Simulation summary

formula & symmetry & case & method & atomic volume [Å3/atom] & observed \\
\hline
AgCu$_2$Sn & R$\bar{3}$m, #166 & under an applied pressure of 1.5 GPa & r2SCAN & 16 & - \\
InGa7PAs7 & Cm & - & MACE-MPA-0+D3(BJ) (machine-learned potential) & 23 & - \\
ordered Cd$_{0.5}$Zn$_{0.5}$Se & Cm, #8 & (001) in-plane biaxial strain of -0.8% & PET-OMat-S (machine-learned potential) & 26 & - \\
Rb$_2$ZnNiCl$_6$ & P$\bar{3}$m1, #164 & - & PBEsol & 24 & - \\
In$_2$Al$_4$NAs$_5$ & P3m1, #156 & - & PET-MAD-S 1.6 (machine-learned potential) & 22 & - \\
SnSiGe2 & R3m & +3% biaxial strain in the (0001) plane & PBEsol & 26 & - \\
LaPt$_5$ & P6/mmm, #191 & (0001) in-plane biaxial strain of +1.5% & PBE & 19 & unstrained LaPt5 (P6/mmm): volume = 18.42 Å³/atom (diffraction) \\
Sr$_2$BiTaO$_6$ & Amm2, #38 & under an applied pressure of 4.5 GPa & PET-MAD-S 1.6 (machine-learned potential) & 15 & - \\
Hf$_2$NbVN$_4$ & C2/m, #12 & +1.6% [010] uniaxial strain & SevenNet-l3i5 (machine-learned potential) & 11 & - \\
SrPbTi$_2$O$_6$ & P4/mmm, #123 & under an applied pressure of 9 GPa & r2SCAN & 12 & - \\
RbKFe$_2$F$_8$ & Pmmn, #59 & - & PBE+U & 16 & - \\
wurtzite InN & P63mc & - & PET-OMAD-S+D3(BJ) (machine-learned potential) & 15 & volume = 15.39 Å³/atom (diffraction) \\
TiGe$_3$O$_8$ & Immm, #71 & - & rigid-ion Morse (force field) & 10 & - \\
Sc2BiTiO6 & R32 & - & PET-OMat-S (machine-learned potential) & 13 & - \\
mercury sulfide & P3$_1$21, #152 & under an applied pressure of 4 GPa & LDA & 19 & HgS (P3221) at ambient pressure: volume = 23.55 Å³/atom (diffraction) \\
Pb2CuCdO4 & P4/mmm & at 6 GPa & MACE-MPA-0 (machine-learned potential) & 16 & - \\
W2NbHfSi4 & Pmm2 & - & r2SCAN & 16 & - \\
Sr$_3$MgPtO$_6$ & R$\bar{3}$c, #167 & +0.8% [1$\bar{1}$00] uniaxial strain & LDA & 13 & unstrained Sr3MgPtO6 (R-3c): volume = 13.56 Å³/atom (293 K, diffraction) \\
C & R-3m & started as R-3m (form 2) & optB88-vdW & 9 & C (Fd-3m): volume = 5.67 Å³/atom (293 K, diffraction) \\
Pb5SSeTe3 & I4mm & - & PET-MAD-S 1.6 (machine-learned potential) & 32 & - \\
spinel MgRh$_2$O$_4$ & - & (111) in-plane biaxial strain of -1% & MACE-MPA-0 (machine-learned potential) & 11 & unstrained MgRh2O4 (Fd-3m): volume = 11.08 Å³/atom (diffraction) \\
NaFeSn$_2$O$_6$ & C2/c, #15 & spins antiparallel between neighbouring (001) planes & r2SCAN & 14 & - \\
PrNi$_9$Tl$_2$ & R$\bar{3}$m, #166 & - & PBE & 14 & - \\
CoNi$_3$Si$_8$ & Cmmm, #65 & - & GFN1-xTB (tight binding) & 15 & - \\